Compound, Space group, System, Method, Remark, Result, observed
TaVC, P3m1, -, DFT (PBEsol), -, E_f -0.55 eV/atom, -
LaRbO₂, R3̄m, -, HSE06@PBE, -, theoretical energy band gap 4.93 eV, -
body-centered cubic molybdenum, -, at 5 GPa, DFT (PBEsol), -, intrinsic resistivity at 300 K 5.0 μΩ·cm, "Mo (bcc, Im-3m) at ambient pressure: resistivity = 5 μΩ cm (298 K)"
zinc-blende SiGe, F4̄3m, at 2 GPa, DFT (PBEsol), -, average κL at room temperature 104.4 W m⁻¹ K⁻¹, -
MgY, R3̄m, -, LAK, -, theoretical energy band gap 0.00 eV, -
HgCdS₂, P3m1, at 6 GPa, DFT (PBEsol), without LO-TO splitting, highest phonon wavenumber at q = 0 (without LO–TO splitting) 329 cm^-1, -
GaTiY, P4/nmm, -, DFT (r2SCAN), -, ρ0 × λ (∥ c) 23.53 10⁻¹⁶ Ω m²; ν (Hill average) 0.265; aggregate compressional wave velocity VP 5.077 km s⁻¹; aggregate shear-wave velocity VS 2.871 km s⁻¹; ΘD (elastic) 341.0 K, -
KAsS₂, R3̄m, -, DFT (PBE), doubtful, hole eff. mass (directional harmonic avg.) 1.333 m_e, -
rock-salt silicon carbide, Fm3̄m, -, DFT (PBE), doubtful: it includes the strain energy of another functional's geometry, relative energy vs. the sphalerite-type polymorph 746.1 meV per atom, -
MgAuSb, F-43m, -, DFT-LDA, doubtful, D(E) averaged from about 0.4 eV below to about 0.4 eV above EF 0.168 states/eV per atom, -
LiNO3, R-3c, -, DFT-LDA, -, hole eff. mass (directional harmonic avg.) 3.126 m_e, -
phi-AgIn2, I4/mcm, -, DFT-LDA, -, D(E) averaged from about 0.2 eV below to about 0.2 eV above EF 0.378 states/eV per atom, -
germanium carbide (GeC), R3̄m, -, DFT-LDA, -, theoretical energy band gap 0.56 eV, -
famatinite (Cu₃SbS₄), -, at 4 GPa, DFT (PBEsol), -, mean atomic volume 18.1 Å³ per atom, Cu3SbS4 (I-42m) at ambient pressure: volume = 19.55 Å³/atom (diffraction)
Ta2Be, I4/mcm, -, DFT (PBE), doubtful: it includes the strain energy of another functional's geometry, E_f -0.15 eV/atom, -
rock-salt ZrC, Fm-3m, at 6 GPa, DFT (PBE), -, elastic tensor component C44 157.7 GPa; ν (Hill average) 0.215; aggregate compressional wave velocity VP 8.425 km s⁻¹; aggregate shear-wave velocity VS 5.076 km s⁻¹; ΘD (elastic) 716.1 K, "ZrC (Fm-3m) at ambient pressure: longitudinal speed of sound = 8.24 km/s (298 K); ZrC (NaCl type, Fm-3m) at ambient pressure: Debye temperature = 649 K (calorimetric); ZrC (cubic, Fm-3m) at ambient pressure: Poisson's ratio = 0.196 (293 K, polycrystal average from single-crystal data); ZrC (rock salt, Fm-3m) at ambient pressure: C44 = 159.3 GPa (single crystal)"